formula  space group  case  experimental value  method  remark  result
rhombohedral InGaNAs  R3m, No. 160  -  -  PBE  doubtful  density of states within about 0.2 eV of the Fermi level 0.312 states/eV per atom; mean Fermi velocity 3.628 10⁵ m/s
SnSSe  P-6m2  on the lattice of WSSe  SnSSe (alloy, P-3m1): band gap = 1.59 eV (nanostructure, diffuse reflectance)  HSE06  -  theoretical band gap 0.00 eV
orthorhombic BaSrTi2O6  Amm2, No. 38  -1.2% biaxial strain in the (001) plane  BaSrTi2O6 (alloy, Pm-3m): smallest direct gap = 3.96 eV (film, optical transmittance)  HSE06  -  theoretical smallest direct gap 3.815 eV
ZrVN2  R-3m  -  -  PBEsol  -  density of states within about 0.2 eV of the Fermi level 0.487 states/eV per atom; mean Fermi velocity 4.478 10⁵ m/s